First-principles data

Pb3Hg3S4Te2 (No. 156)
functional: MACE-MPA-0 (machine-learned potential)
mean atomic volume: 35.4 A^3/atom

YTaN2O (Pmc21), at 20 GPa
functional: SOGGA
mean atomic volume: 11.3 A^3/atom

NbAl6 (No. 12), -0.8% uniaxial deformation along [001]
functional: DFT-PBEsol
mean atomic volume: 16.3 A^3/atom

Ti2Al3InN6 (P1)
functional: DFT-PBEsol
mean atomic volume: 11.7 A^3/atom

Zr2IrNi3Si4 (No. 115)
functional: SG4
mean atomic volume: 13.8 A^3/atom

BNH5F (No. 36)
functional: DFT (LDA)
mean atomic volume: 6.9 A^3/atom

TaNi3 (No. 194)
functional: DFT-PBEsol
mean atomic volume: 11.9 A^3/atom
experimental value: TaNi3 (Pmmn): volume 12.34 Å³/atom (diffraction)

Sc3In3WO12 (No. 146)
functional: CHGNet 0.3.0+D3(BJ) (machine-learned potential)
mean atomic volume: 12.0 A^3/atom

TaW2Mo5 (No. 139)
functional: TPSS
mean atomic volume: 15.9 A^3/atom

Sr2ZnPBi (P21/m)
functional: MACE-MPA-0 (machine-learned potential)
mean atomic volume: 31.7 A^3/atom

Sc4IrCu2Zn (R-3m)
functional: DFT-HSE06
mean atomic volume: 17.5 A^3/atom

PbGe10C3 (No. 44)
functional: PET-MAD-S 1.6 (machine-learned potential)
mean atomic volume: 19.2 A^3/atom

Co6Ni2AgAl6 (Fmmm)
functional: DFT-PBEsol
mean atomic volume: 11.9 A^3/atom

GaAlSe3 (No. 36)
functional: rev-vdW-DF2
mean atomic volume: 23.1 A^3/atom

KHf2PbSe6 (No. 15)
functional: DFT-PBEsol
mean atomic volume: 28.0 A^3/atom

Ag2CdSnTe4 (I-42m), +1% uniaxial strain along [001]
functional: DFT-PBEsol
mean atomic volume: 32.9 A^3/atom